With PBEsol, we obtain for CsSiS$_3$ [P$\bar{1}$] (-0.75% uniaxial strain along [100]) a volume of 27 Å³ per atom.

With PBEsol, we obtain for Sc2O3 [R-3c] a volume of 12 Å³ per atom. When Sc2O3 (Ia-3) is measured, the volume is 11.92 Å³/atom (diffraction).

Calculations on SrCuPdGa$_2$ [I$\bar{4}$m2] with PBEsol yield a volume of 19 Å³ per atom.

With PBEsol, we obtain for chalcopyrite MgSiAs$_2$ [I$\bar{4}$2d] (+1.6% biaxial strain in the (100) plane) a volume of 24 Å³ per atom.

With SCAN+rVV10, we obtain for Zr$_3$N$_2$ [R$\bar{3}$m] a volume of 14 Å³ per atom.

Calculations on KRbIn2As2O [#8] with HSE06 yield a volume of 27 Å³ per atom.

Calculations on fluorite-type GeO$_2$ with MACE-MPA-0 (machine-learned potential) yield a volume of 9 Å³ per atom. When GeO2 (P42/mnm) is measured, the volume is 9.23 Å³/atom (diffraction).

With LDA, we obtain for ordered Hf$_{0.5}$Ti$_{0.5}$Sn [P4/mmm] a volume of 20 Å³ per atom.

With MS1, we obtain for MgIn$_2$GeN$_4$ [I$\bar{4}$2m] a volume of 14 Å³ per atom.

With PBEsol, we obtain for Na2TaBiO6 [R3] (-0.8% biaxial strain in the (0001) plane) a volume of 12 Å³ per atom.

With r²SCAN-L, we obtain for ordered PbS$_{0.5}$Se$_{0.5}$ [I4$_1$/amd] a volume of 28 Å³ per atom.

Calculations on CuC$_2$NH$_2$Br [P$\bar{1}$] with r²SCAN+D4 yield a volume of 13 Å³ per atom. Measurements on it find a volume of 13.89 Å³/atom (120 K, diffraction).

Calculations on PtPd$_2$NiGe$_2$ [P$\bar{4}$m2] with vdW-DF-cx yield a volume of 15 Å³ per atom.

With PET-OMAD-S (machine-learned potential), we obtain for ZnCd$_4$S$_2$Se$_3$ [R3m] (-1% biaxial strain in the (0001) plane) a volume of 25 Å³ per atom.

Calculations on BeHgZn2S4 [I-42m] with HSE06 yield a volume of 20 Å³ per atom.

Calculations on Mg3PtAu2 [P4/mmm] with HSE06 yield a volume of 17 Å³ per atom.

With r²SCAN, we obtain for Pt$_7$Ga [Fm$\bar{3}$m] a volume of 15 Å³ per atom.

With EAM (force field), we obtain for A15 Ta$_3$Au (+0.5% biaxial strain in the (001) plane) a volume of 19 Å³ per atom. In experiments on unstrained Ta3Au (Pm-3n), the volume is 17.78 Å³/atom (diffraction).

With PET-OMat-S+D3(BJ) (machine-learned potential), we obtain for 4H-SnS2 [P63mc] (-1.2% uniaxial strain along [11-20]) a volume of 23 Å³ per atom.

Calculations on NbMo3 [P42/mmc] with PET-MAD-S 1.6 (machine-learned potential) yield a volume of 16 Å³ per atom.

With PBEsol, we obtain for Zn$_2$Al$_2$O$_5$ [Ima2] a volume of 10 Å³ per atom.

Calculations on BiSbSe$_3$ [P2$_1$/m] with PET-OMat-S (machine-learned potential) yield a volume of 32 Å³ per atom.

Calculations on Ba3SrTa2O9 [P-3m1] (+2.4% biaxial strain in the (10-10) plane) with HISS yield a volume of 16 Å³ per atom. In the lab, unstrained Ba3SrTa2O9 (P63/mmc) shows a volume of 16.34 Å³/atom (diffraction).

With PET-OMat-S (machine-learned potential), we obtain for Ba$_2$HfZrO$_6$ [Fm$\bar{3}$m] (at 20 GPa) a volume of 14 Å³ per atom.